antifluorite Cu2Te / DFT (PBEsol) / D(E) averaged from about 0.2 eV below to about 0.2 eV above E_F: 0.057 states/eV per atom
trigonal W2Se3Te (space group P3m1), P3m1 chemical order, 15% hetero-pairs / PET-MAD-S 1.6 (machine-learned potential) (remark: doubtful: it includes the strain energy of another functional's geometry) / total energy with respect to the P3m1 configuration with 6% unlike-atom pairs: -0.067 meV per atom
PbZnSeTe (space group R3m) / DFT (PBE) / min. optical phonon freq. at Γ (imag. as negative): 19.78 1/cm
tetragonal LiCu2Zn (space group P4/mmm) / DFT (PBE) / ρ_calc: 6.516 g/cm3 / mean nearest-neighbor separation: 2.614 Å / a-axis lattice constant: 3.720 Å / lattice parameter c: 3.672 Å / mean distance d_avg of the 12 nearest atoms from the Li site: 2.619 Å
tetragonal Sr2ZrNbO6 (space group P4/mmm) / MACE-MPA-0 (machine-learned potential) / Hill-averaged shear modulus G_H: 77.59 GPa / Young's modulus E in the Hill approximation: 200.2 GPa / single-crystal elastic constant C11: 316.4 GPa / single-crystal elastic constant C12: 81.01 GPa / single-crystal elastic constant C13: 81.97 GPa / single-crystal elastic constant C33: 306.6 GPa
cubic TiSiO4 (space group F-43m) / DFT (PBE) / volume per atom: 21 Å^3/atom
rhombohedral Cs2GeCl3I3 (space group R3m), +1.5% strain along [0001], no Poisson relaxation / DFT (PBEsol) / strain energy: 0.105 meV per atom / σ_uniaxial (tensile > 0): 0.247 GPa
tetragonal MoAl2 (space group P4/mmm), +1.5% equibiaxial strain in (001) / DFT (PBEsol) / volume per atom: 19 Å^3/atom
hexagonal ScB2Sb3 (space group P-6m2) / DFT-LDA (remark: doubtful: it includes the strain energy of another functional's geometry) / formation energy per atom: 0.5 eV atom⁻¹
tetragonal Cd3S2Se (space group I-4m2) / DFT (PBEsol) / a-axis lattice constant: 4.187 Å / lattice parameter c: 17.73 Å / ρ_calc: 5.131 g/cm3 / mean nearest-neighbor separation: 2.549 Å
orthorhombic Fe3CoPdCu (space group Amm2) / DFT (PBE) / computed energy gap: 0.0 eV
rocksalt ScN / DFT (PBE) / Voigt-Reuss-Hill Poisson ratio ν_VRH: 0.190 / longitudinal sound velocity v_l (polycrystalline): 9.803 km s⁻¹ / aggregate shear-wave velocity V_S: 6.062 km s⁻¹ / elastic Debye temperature θ_D: 881.1 K; vs measured: Debye temperature 721 K
trigonal Al2AsBi (space group P3m1), at the lattice parameters of Al2AsSb / DFT-LDA (remark: doubtful) / Hill-averaged shear modulus G_H: 28.98 GPa / Young's modulus E in the Hill approximation: 76.12 GPa / single-crystal elastic constant C11: 109.0 GPa / single-crystal elastic constant C12: 56.37 GPa / single-crystal elastic constant C13: 36.28 GPa / single-crystal elastic constant C33: 135.9 GPa
Sn (space group P43212) / DFT (PBEsol) / computed energy gap: 0.0 eV; vs measured: Sn (α (gray tin)): band gap 0.0 eV
orthorhombic MgHf2O5 (space group Cmcm), -1.6% uniaxial deformation along [010] / r2SCAN meta-GGA / strain energy: 2.330 meV per atom / σ_uniaxial (tensile > 0): -3.483 GPa
tetragonal PbTiO3 (space group P4mm), +1.2% equibiaxial strain in (100) / HSE06 hybrid DFT / computed minimum vertical band gap: 3.620 eV
trigonal CoAgCu (space group P3m1) / DFT (PBEsol) / volume per atom: 13 Å^3/atom
cubic FeO (space group Fm-3m), -1% equibiaxial strain in (001) / DFT (PBE) / D(E) averaged from about 0.2 eV below to about 0.2 eV above E_F: 0.642 states/eV per atom / mean Fermi velocity ⟨v_F⟩: 3.185 10⁵ m/s / spin polarisation near the Fermi level: -90.78 % / largest on-site spin moment: 3.575 μ_B; vs measured: FeO (Fm-3m): ordered moment 4.03 μB (for Fe, for the composition Fe₀.₉₉O, at 8 K, by neutron diffraction, on a powder)
Fe2SSe, 2D sheet / PBE0 / computed energy gap: 0.0 eV
tetragonal Li2CdSiS4 (space group I-4), -3% uniaxial deformation along [001] / DFT (PBE) / volume per atom: 21 Å^3/atom
ZrTaSi2 (space group P21/m), -2.4% uniaxial strain along [001] / DFT (PBEsol) / computed energy gap: 0.0 eV
SnGeSi3 (space group R3m), +1% biaxial strain in the (0001) plane / DFT (PBEsol) / volume per atom: 24 Å^3/atom
trigonal ZrSiO4 (space group P321) / rigid-ion Morse (force field) / volume per atom: 21 Å^3/atom; vs measured: ZrSiO4 (I41/amd): volume 10.90 Å³/atom (diffraction)
tetragonal BaTiO3 (space group P4mm), +1.2% biaxial strain in the (110) plane / r2SCAN meta-GGA / volume per atom: 13 Å^3/atom; vs measured: unstrained BaTiO3 (P4mm): volume 12.86 Å³/atom (diffraction)